Calculated properties

## LiO (space group Pnma), (001) surface, 15.4 Å film
HISS results
theoretical minimum direct energy gap: 4.832 eV
expt.: bulk LiO (P63/mmc): optical gap 3.0 eV (powder, 295 K, UV/Vis diffuse reflectance)

## Zr2N2O (space group C2/m)
vdW-DF2 results
theoretical minimum direct energy gap: 2.084 eV

## (110) cubic NH4At surface (space group P-43m), 15.4 Å thick layer
HISS results
theoretical minimum direct energy gap: 3.543 eV

## (100) tetragonal RbMgAgTe2 surface (space group I-4m2), 13.4 Å thick layer
SOGGA results
remark: doubtful: the cells may differ in a second way, such as a distortion that only some of them made, so their differences needn't come from the stated change
theoretical minimum direct energy gap: 1.447 eV

## (110) wolframite-type ScTaO4 surface, 3.7 Å thick layer
HSE03 results
theoretical minimum direct energy gap: 5.139 eV

## (100) tetragonal SrAl2Te4 surface (space group I422), 16.4 Å thick layer
hybrid DFT (HSE06) results
theoretical minimum direct energy gap: 2.500 eV

## (001) monoclinic FrCdI3 surface (space group C2/m), 12.2 Å thick layer
HISS+SOC results
theoretical minimum direct energy gap: 4.149 eV

## trigonal ordered InTe0.5Se0.5 (space group P-3m1), 2D sheet, 2L
r2SCAN+rVV10 results
theoretical minimum direct energy gap: 1.312 eV

## monoclinic ordered Cd0.2Zn0.8S0.4Te0.6 (space group Cm)
hybrid DFT (HSE06) results
theoretical minimum direct energy gap: 1.835 eV

## Lu2O3 (space group R-3c), (0001) surface, 9.8 Å film
HSE03 results
theoretical minimum direct energy gap: 3.159 eV
expt.: bulk Lu2O3 (Ia-3): band gap 5.5 eV (optical edge)

## monoclinic Mo3S2SeTe3 (space group Cm), 2D sheet, number of layers: 1
HISS results
theoretical minimum direct energy gap: 1.806 eV

## Pb3Sn2SSe4 (space group I4/mmm), (100) surface, 4.2 Å film
HSEsol results
theoretical minimum direct energy gap: 2.026 eV

## (010) orthorhombic Pb3CdSeTe3 surface (space group Amm2), 8.8 Å thick layer
DFT (r2SCAN) results
theoretical minimum direct energy gap: 1.397 eV

## (110) pyrite-type MgTe2 surface, 9.9 Å thick layer
HSE06@PBE results
theoretical minimum direct energy gap: 1.795 eV

## MgTiO3 (space group P-1), (100) surface, 20.1 Å film
hybrid DFT (HSE06) results
theoretical minimum direct energy gap: 5.261 eV
expt.: bulk MgTiO3 (R-3): band gap 3.7 eV (298 K)

## (010) orthorhombic CsNa2H2F surface (space group Immm), 11.5 Å thick layer
r2SCAN+rVV10 results
theoretical minimum direct energy gap: 3.610 eV

## orthorhombic ScInS3 (space group Cmc2_1), 2D sheet, 2L
HISS results
theoretical minimum direct energy gap: 3.544 eV
harmonic mean of the directional hole effective masses: 1.161 m0

## (010) triclinic SrPS4 surface (space group P-1), 12.7 Å thick layer
hybrid DFT (HSE06) results
theoretical minimum direct energy gap: 3.471 eV

## (11-20) trigonal ordered ZnS0.25Se0.75 surface (space group P3m1), 3.9 Å thick layer
HISS results
theoretical minimum direct energy gap: 4.250 eV

## (11-20) hexagonal MgPbSSe surface (space group P-6m2), 6.0 Å thick layer
GW (G₀W₀@PBEsol) results
theoretical minimum direct energy gap: 1.697 eV

## (010) monoclinic MgCd2STe2 surface (space group Cm), 4.4 Å thick layer
HISS+SOC results
theoretical minimum direct energy gap: 3.481 eV

## (010) monoclinic BeCdHgTe3 surface (space group Cm), 4.3 Å thick layer
hybrid DFT (HSE06) results
theoretical minimum direct energy gap: 2.656 eV

## BaScAuS3 (space group P21/m), (010) surface, 7.8 Å film
HISS results
theoretical minimum direct energy gap: 3.239 eV

## (100) tetragonal Cs2YbCl4 surface (space group I4/mmm), 10.6 Å thick layer
DFT-PBEsol results
theoretical minimum direct energy gap: 0.550 eV

## (100) monoclinic ordered Cd0.6Zn0.4S surface (space group C2), 8.9 Å thick layer
DFT (r2SCAN) results
theoretical minimum direct energy gap: 1.721 eV

## (11-20) rhombohedral ZnSnSbBi surface (space group R3m), 4.5 Å thick layer
DFT (r2SCAN) results
theoretical minimum direct energy gap: 0.931 eV

## (010) orthorhombic ordered In0.4Ga0.6As0.2Sb0.8 surface (space group Imm2), 4.4 Å thick layer
hybrid DFT (HSE06) results
theoretical minimum direct energy gap: 1.109 eV

## (10-11) rhombohedral In2Te3 surface (space group R-3c), 6.1 Å thick layer
HSEsol results
theoretical minimum direct energy gap: 1.472 eV
expt.: bulk In2Te3 (F-43m): smallest direct gap 1.14 eV (298 K)

## monoclinic ordered Hf0.8Zr0.2Se2 (space group C2/m), 2D sheet, 2L
MS2 results
theoretical minimum direct energy gap: 1.127 eV

## LiInI4O12 (space group P-1), sheet, 2 layers
HSE06+D3 results
theoretical minimum direct energy gap: 4.806 eV
expt.: bulk LiInI4O12 (P-1): band gap 4.27 eV (optical diffuse reflectance)

## (11-20) trigonal Rb2KRhCl6 surface (space group P-3m1), 10.5 Å thick layer
hybrid DFT (HSE06) results
theoretical minimum direct energy gap: 3.243 eV

## monoclinic TaGaOCl4 (space group C2), 2D sheet, 2L
hybrid DFT (HSE06) results
theoretical minimum direct energy gap: 3.095 eV
harmonic mean of the directional hole effective masses: 0.647 m0